First-principles data

- Ru<sub>2</sub>NiAl<sub>3</sub> [Pmmm, no. 47]: DFT (PBE) DOS near E<sub>F</sub> (about ±0.4 eV) 0.366 states/eV per atom
- GaBP<sub>2</sub> [P3m1, no. 156], -1% isotropic strain within the (0001) plane: DFT-LDA (remark: without LO-TO splitting) highest optical phonon frequency at Γ 725 cm-1
- ordered Mg<sub>0.5</sub>Zn<sub>0.5</sub>O [P3m1, no. 156], +2% (10-10) biaxial strain, out-of-plane dimension fixed: DFT (PBEsol) effective mass of electrons 0.23 mₑ
- PbCdS<sub>2</sub> [R3m, no. 160]: DFT (PBE) effective mass of electrons 0.74 mₑ
- Au<sub>3</sub>AgCuIn [P-6m2, no. 187], pressure: 2.5 GPa: DFT (PBEsol) DOS near E<sub>F</sub> (about ±0.2 eV) 0.282 states/eV per atom
- KMn<sub>4</sub>Fe<sub>3</sub>O<sub>12</sub> [Im-3, no. 204]: PBE+U volume 10.4 Å^3/atom
- SnSi<sub>5</sub> [P3m1, no. 156]: r2SCAN meta-GGA elastic modulus C<sub>33</sub> 181.7 GPa, elastic modulus C<sub>44</sub> 51.10 GPa, Poisson's ratio ν<sub>H</sub> in the Hill approximation 0.220, empirical-model Hv 8.614 GPa, v<sub>L</sub> (polycrystal) 7.030 km s⁻¹, transverse elastic wave velocity in the polycrystal 4.213 km s⁻¹
- MnNi<sub>3</sub> [Pm-3m, no. 221], -1.6% isotropic strain within the (110) plane: MEAM (force field) energy relative to the unstrained structure 5.559 meV per atom, mean in-plane stress (negative in compression) -4.981 GPa
- CdZnSSe [P3m1, no. 156]: vdW-DF2 computed band gap E<sub>g</sub> 0.72 eV [lab value: Cd0.5Zn0.5S0.5Se0.5 (wurtzite, P63mc): band gap 2.45 eV (film, 300 K, optical transmission)]
- Li<sub>2</sub>VNbO<sub>6</sub> [R-3, no. 148], using the Li<sub>2</sub>TaNbO<sub>6</sub> cell parameters: DFT (PBEsol) (remark: doubtful) hole eff. mass (directional harmonic avg.) 2.526 mₑ
- Al5P2As3 [R3m]: GFN1-xTB (tight binding) bulk elastic modulus 69 GPa
- M'-yttrium tantalate, ε_[001] = +2%, uniaxial: DFT (PBEsol) d<sub>max</sub> from Y to its first coordination shell 2.474 Å, avg. transverse strain ε<sub>T</sub> -0.601 %
- Re2STe3 [P-3m1]: rev-vdW-DF2 volume 22.7 Å^3/atom
- yttrium niobate (YNbO<sub>4</sub>) [I-4m2, no. 119]: r2SCAN meta-GGA mass density 4.621 g cm⁻³, mean NN distance 2.013 Å, a-axis lattice constant 4.002 Å, lattice parameter c 11.03 Å, avg. NN distance at the Y site (6 neighbors) 2.261 Å [lab value: YNbO4 (C2/c): density 5.52 g/cm³]
- Ca<sub>2</sub>TiRuO<sub>6</sub> [P4/mmm, no. 123]: PET-OMat-S (machine-learned potential) elastic modulus C<sub>44</sub> 64.69 GPa, Poisson's ratio ν<sub>H</sub> in the Hill approximation 0.303, v<sub>L</sub> (polycrystal) 7.815 km s⁻¹, transverse elastic wave velocity in the polycrystal 4.156 km s⁻¹, θ<sub>D</sub> from the mean sound velocity 606.9 K
- ordered Sn<sub>0.2</sub>Ge<sub>0.4</sub>Si<sub>0.4</sub> [R3m, no. 160]: DFT (PBE) formation energy per atom 0.09 eV/atom
- PbGe3O8 [Cmmm]: revPBE formation energy per atom -1.14 eV/atom
- HfTi<sub>2</sub>NbN<sub>4</sub> [P2/m, no. 10], applied [100]–[010] shear of +0.75%: DFT (PBE) DOS near E<sub>F</sub> (about ±0.2 eV) 0.436 states/eV per atom, energy relative to the unstrained structure 0.297 meV per atom, τ<sub>shear</sub> 1.233 GPa
- Co<sub>3</sub>PdFe<sub>3</sub> [R3, no. 146]: DFT (PBEsol) a-axis lattice constant 6.696 Å, lattice parameter c 6.225 Å, mass density 9.290 g cm⁻³, mean NN distance 2.456 Å
- ordered Ta<sub>0.5</sub>Nb<sub>0.5</sub>N [P-6m2, no. 187]: PET-MAD-S 1.6 (machine-learned potential) energy difference ΔE with respect to the P-62m ordered configuration 2.584 meV per atom
- B1 lead sulfide, pressure: 6 GPa: r2SCAN meta-GGA (remark: without LO-TO splitting) highest optical phonon frequency at Γ 108 cm-1 [lab value: PbS (Fm-3m) at ambient pressure: highest zone-centre phonon 65 cm⁻¹ (at 300 K)]
- Mg2CdZnO4 [P4/mmm], -1.5% biaxial strain in the (100) plane, other dimensions held: mBJ computed band gap E<sub>g</sub> 2.19 eV
- WMoO6 [P4/mmm], at 2.5 GPa: DFT-LDA DOS near E<sub>F</sub> (about ±0.2 eV) 0.147 states/eV per atom
- ordered Ga<sub>0.8</sub>Al<sub>0.2</sub>N [I-4m2, no. 119], -1.5% isotropic strain within the (100) plane: DFT (PBEsol) effective mass of electrons 0.19 mₑ
- TaNbS5 [Imma], at 0.5 GPa: PET-OMat-S (machine-learned potential) volume 24.9 Å^3/atom
- ordered In<sub>0.25</sub>Ga<sub>0.75</sub>S [P3m1, no. 156], +2% (0001) biaxial strain, out-of-plane dimension fixed: HSE06@PBE computed smallest direct gap 1.819 eV
- LiSbS<sub>2</sub> [C2/c, no. 15]: DFT (PBEsol) (remark: doubtful) ΔE relative to P-3m1 -62.99 meV per atom
- Ag2CuPb [P-6m2], at 4 GPa: DFT-LDA DOS near E<sub>F</sub> (about ±0.2 eV) 0.339 states/eV per atom
- rutile germanium dioxide: HSE06 hybrid DFT computed smallest direct gap 3.688 eV [lab value: band gap 4.68 eV (rutile, 10 K, optical absorption)]
- AgCuSn<sub>2</sub> [P-3m1, no. 164]: DFT (PBE) (remark: doubtful: it includes the strain energy of another functional's geometry) formation energy per atom 0.02 eV/atom
- TiNbAs<sub>2</sub>Cl<sub>2</sub> [P2/m, no. 10]: DFT (PBEsol) formation energy per atom -0.84 eV/atom
- Ca<sub>2</sub>TiSnO<sub>6</sub> [Pmm2, no. 25]: DFT (PBE) formation energy per atom -2.60 eV/atom